formula  space group  case  method  remark  result  lab value
CdZn3SSe3  R3m, rhombohedral  -  PBEsol  doubtful  mean electronic relative permittivity 7.280; long-wavelength refractive index (mean over directions) 2.698  -
Ga6P2AsSb3  P3m1, trigonal  [0001]–[11-20] shear strain: +3%  PET-MAD-S 1.6 (machine-learned potential)  -  energy relative to the unstrained cell 2.294 meV/atom; shear stress 0.993 GPa  -
ordered Ta0.5Nb0.5W  C2/m, monoclinic  ordered C2/m structure with 67% unlike-atom pairs  PBE  -  density 15.70 g/cm³; mean distance to the nearest neighbour 2.799 Å; lattice constant a 6.471 Å; lattice constant b 9.141 Å; lattice constant c 5.598 Å; β of the conventional cell 125.0 °  -
PdSe  P42/m, tetragonal  ε_[100] = -1%, uniaxial  PBEsol  -  lattice constant c 6.936 Å; density 7.902 g/cm³; mean distance to the nearest neighbour 2.433 Å; shortest distance from Pd to its first shell of neighbours 2.427 Å; longest distance from Pd to its first shell of neighbours 2.457 Å; mean transverse strain 0.391 %  unstrained PdSe (B34, PdS type, P42/m): c = 6.912 Å; unstrained PdSe (P42/m): density = 7.8 g/cm³
rutile VO2  P42/mnm  +1.2% biaxial strain in the (001) plane  PBE  -  lattice constant a 4.641 Å; lattice constant c 2.819 Å; density 4.537 g/cm³; mean distance to the nearest neighbour 1.923 Å; shortest distance from O to its first shell of neighbours 1.923 Å; longest distance from O to its first shell of neighbours 1.973 Å  unstrained VO2 (C4 (rutile type), P42/mnm): density = 4.65 g/cm³; unstrained VO2 (rutile, P42/mnm): a = 4.54 Å (X-ray diffraction)
Ag2Cu3InSn2  Pm, monoclinic  at a pressure of 1.5 GPa  r2SCAN  -  volume 17.7 Å³/atom  -
Ag6V2O7  P2/c, monoclinic  -  PBE+U  -  volume 15.8 Å³/atom  -
w-BN  P63mc, hexagonal  (10-10)-plane biaxial strain: -3%  r2SCAN  -  volume 5.6 Å³/atom  unstrained BN (F-43m): volume = 5.91 Å³/atom (diffraction)
NbVO5  Cm, monoclinic  (001)-plane biaxial strain: +3%  PET-OMAD-S (machine-learned potential)  -  energy relative to the unstrained cell 20.59 meV/atom; mean in-plane stress, positive in tension 6.836 GPa  -
ordered Hf0.75Ti0.25O2  C222, orthorhombic  -  PET-OMat-S (machine-learned potential)  -  volume 13.5 Å³/atom  -
CoNi3Si8  P4/mmm  -1% biaxial strain in the (001) plane  LDA  -  density of states within about 0.4 eV of the Fermi level 0.225 states/eV per atom  -
BiSb5Te6  P3m1, trigonal  ε_[11-20] = +0.5%, uniaxial  PET-OMAD-S+D3(BJ) (machine-learned potential)  -  energy relative to the unstrained cell 0.059 meV/atom; uniaxial stress, positive in tension 0.135 GPa  -
ordered Ga0.75In0.25N  Cm, monoclinic  -  r2SCAN  -  mean electron mass 0.14 m_e  -
MgCdSSe  Pmm2  -1% biaxial strain in the (001) plane  PBEsol  -  lowest optical phonon at the zone centre (negative if imaginary) 60.13 cm⁻¹; mean electronic relative permittivity 5.517  -
L12 AuCu3  Pm-3m, cubic  [110]–[001] shear strain: +0.75%  PBE  -  density of states within about 0.2 eV of the Fermi level 0.285 states/eV per atom; mean Fermi velocity 8.304 10⁵ m/s; energy relative to the unstrained cell 0.164 meV/atom; shear stress 0.563 GPa  -
Ga2AlAs2Sb  Imm2, orthorhombic  ε_[100] = +0.75%, uniaxial  r2SCAN  -  theoretical band gap 0.81 eV  -
Li4SiO4  P-1, triclinic  -  PBE  doubtful: it includes the strain energy of another functional's geometry  energy of formation -2.32 eV/atom  Li4SiO4 (P21/m): formation enthalpy = -2.683 eV/atom (298 K)
ordered Cd0.5Hg0.5O  P4/mmm, tetragonal  ε_biax = +2.4% in the (001) plane, all other strains zero  PBE  -  density of states within about 0.2 eV of the Fermi level 0.156 states/eV per atom; mean Fermi velocity 3.504 10⁵ m/s; energy relative to the unstrained cell 11.14 meV/atom; mean in-plane stress, positive in tension 5.066 GPa  -
Ge5C3  P-43m, cubic  -  MACE-MPA-0 (machine-learned potential)  -  bulk modulus 178 GPa  -
MgBe2N2  P-3m1, trigonal  -  PBEsol  -  lowest optical phonon at the zone centre (negative if imaginary) 325.5 cm⁻¹; mean electronic relative permittivity 4.663; long-wavelength refractive index (mean over directions) 2.159; birefringence (extraordinary less ordinary index) 0.072  -
LuCrSn4  Cmmm, orthorhombic  -  PBE  -  largest spin moment on one atom 3.060 μB  -
CSi3O8  P3m1, trigonal  -  RPBE  -  hole mass (harmonic mean over directions) 1.335 m_e  -
RbPbBr3  Pm-3m, cubic  at a pressure of 2 GPa  GW (G0W0 from PBE)  -  theoretical smallest direct gap 1.767 eV  -
Cu2O  Pn-3m, cubic  at a pressure of 6 GPa  MS2  -  theoretical band gap 0.83 eV  Cu2O (cuprite, Pn-3m) at ambient pressure: band gap = 2.1 eV